DFT results

orthorhombic PtSi (Pnma), (010) surface, 7.2 Å film
functional: PET-OMAD-S (machine-learned potential)
surface energy: 1.70 J/m2

FeNiB2(010) surface (Amm2), t_film = 5.7 Å
functional: DFT (PBEsol)
mean distance to the nearest neighbour: 1.904 Å
distance between the film's outermost nuclei: 4.161 Å
shortest distance between two atoms: 1.754 Å

MoCrS4 (P-6m2), neutral Cr-on-S antisite (next to 3 Cr), 24-atom cell, from the pure elements
functional: r²SCAN+rVV10
remark: doubtful
formation energy: 2.23 eV

GaS, 2D sheet
functional: HSE03
calculated band gap: 3.05 eV

Sn4Ge2Se3Te3 (Pm), Sb-on-Ge substitution (next to 1 Se and 5 Te), substitution level 1/4
functional: DFT (PBEsol)
substitution energy: 0.56 eV

CoPd3(111) surface (Pm-3m), t_film = 8.9 Å
functional: AM05
magnetic moment: 0.79 μB/atom

TaSi4C5 (P3m1)
functional: DFT (PBE)
lattice constant a: 3.152 Å
lattice constant c: 13.14 Å

L11 PtCu(10-10) surface (R-3m), t_film = 6.3 Å
functional: DFT (PBE)
work function: 5.16 eV

HfVS4 (P2/m)
functional: DFT (PBE)
magnetic moment: 0.17 μB/atom

SnSi3Ge4 (P-43m)
functional: DFT (LDA)
shear modulus (Hill average): 53.63 GPa
Young's modulus (Hill average): 130.5 GPa
energy of mixing from SiGe and SnGe in the F-43m structure: 32.83 meV/atom
Poisson's ratio (Hill average): 0.216
Vickers hardness (empirical estimate): 8.098 GPa
longitudinal speed of sound in a polycrystal: 5.651 km/s

TaNb2Al9(001) surface (Immm), t_film = 5.7 Å
functional: DFT (PBEsol)
calculated band gap: 0.00 eV

willemite-II Si3N4 (I-43d), neutral N monovacancy, 28-site supercell, μ_Si at the Si-rich limit
functional: MACE-MPA-0 (machine-learned potential)
formation energy: 2.48 eV

NiPt (P-6m2)
functional: AM05
density of states within about 0.2 eV of the Fermi level: 1.742 states/eV per atom
spin polarisation near the Fermi level: -74.78 %
largest spin moment on one atom: 0.797 μB
experiment: Ni0.5Pt0.5 (alloy, Fm-3m): ordered moment = 0.28 μB (for Ni, magnetic diffuse neutron scattering)

YN (P6_3/mmc), neutral Y monovacancy, 48-site supercell, μ_N at the N-rich limit
functional: MACE-MPA-0+D3(BJ) (machine-learned potential)
formation energy: 3.84 eV

InGaP2(100) surface (Pmn2_1), t_film = 8.0 Å
functional: PBE+D3(BJ)
electron affinity: 3.95 eV

Ge3Si11C2 (Cm)
functional: MACE-MPA-0 (machine-learned potential)
formation energy: 0.20 eV/atom